With GLLB-SC, we obtain for BST 50/50 in No. 123 (+3% [001] uniaxial strain, lateral dimensions fixed) a theoretical band gap of 3.70 eV. In the lab, Ba0.5Sr0.5TiO3 (alloy, Pm-3m) shows an optical gap of 3.05 eV (film, spin-coated at 5500 rpm on Si, annealed at 850 C, Tauc plot from reflectance).

Calculations on Ca2TiZrO6 in P4/mmm with GGA-PBE yield a formation energy per atom of -3.09 eV per atom.

Calculations on Ti₂RuBiO₆ in No. 146 with GGA-PBEsol yield a DOS near E_F (about ±0.2 eV) of 0.341 states/eV per atom.

Calculations on Hf₅Zr₃Si₈ in No. 25 (P = 2 GPa) with DFT-LDA yield a DOS near E_F (about ±0.4 eV) of 0.475 states/eV per atom.

Calculations on NiCuIn2 in C2/m with r²SCAN yield an average volume per atom of 17.6 Å³/atom.

With r²SCAN, we obtain for L12 FePd3 in Pm-3m a DOS near E_F (about ±0.2 eV) of 0.603 states/eV per atom, a ⟨v_F⟩ of 3.954 10⁵ m/s, a spin polarisation near the Fermi level of -47.80 % and a max. atomic spin moment m_s of 3.479 Bohr magnetons. Measurements on it find an ordered moment of 3 μB (for Fe, atomically ordered, neutron diffraction).

Calculations on a two-dimensional structure of SnZrS₄ (in the unit cell of ZrSnSe₄) with DFT-LDA yield an ionization energy of 6.79 eV.

With GGA-PBE, we obtain for niobium monoarsenide in No. 109 (remark: without LO-TO splitting) a highest-frequency Γ mode without LO–TO splitting of 258 cm^-1. As measured, it has a highest zone-centre phonon of 268 cm⁻¹ (at room temperature, by Raman spectroscopy, on a single crystal).

With PET-OMAD-S (machine-learned potential), we obtain for Bi₂InAg in No. 71 (+2% biaxial (001) strain at constant perpendicular cell length) a strain-induced change in total energy of 7.937 meV/atom and an average in-plane stress (tensile positive) of 2.234 GPa.

With r²SCAN, we obtain for WMoO₅ in No. 107 a DOS near E_F (about ±0.2 eV) of 0.391 states/eV per atom.

With GGA-PBEsol, we obtain for CoMnIrSi in No. 216 a K_0 of 254 GPa.

With DFT-LDA, we obtain for rock-salt caesium chloride a theoretical band gap of 4.84 eV. Experimentally, CsCl (CsCl type, Pm-3m) has a band gap of 8.3 eV (mostly low-temperature values).